Calculated properties

rhombohedral CaCNAs [R3m, no. 160] by MACE-MPA-0 (machine-learned potential) => E_f -0.4 eV per atom
tetragonal TiCo2Al [P4/mmm, no. 123] by LDA (remark: doubtful) => E_f -0.6 eV per atom [measured: TiCo2Al (Fm-3m): formation enthalpy -0.57 eV/atom (powder, 298 K, high-temperature direct synthesis calorimetry)]
tetragonal NbZrO4 [P-4m2, no. 115] by PBE => E_f -2.9 eV per atom
rhombohedral arsenic triiodide [R-3, no. 148] by r²SCAN+rVV10 (remark: doubtful: it includes the strain energy of another functional's geometry) => E_f -0.5 eV per atom [measured: formation enthalpy -0.151 eV/atom (D0_5, trigonal, 298 K)]
Cu3SbS4 [I-43m] by r2SCAN => E_f 0.2 eV per atom [measured: Cu3SbS4 (I-42m): formation enthalpy -200 kJ/mol (298 K, EMF)]
tetragonal Sr2ZrSnO6 [P4mm, no. 99] by revTPSS (remark: doubtful: it includes the strain energy of another functional's geometry) => E_f -2.8 eV per atom
trigonal ordered SnS0.5Se1.5 [P3m1, no. 156] by LDA => E_f -0.4 eV per atom
TiVC2 [Fd-3m] by SevenNet-l3i5 (machine-learned potential) => E_f -0.7 eV per atom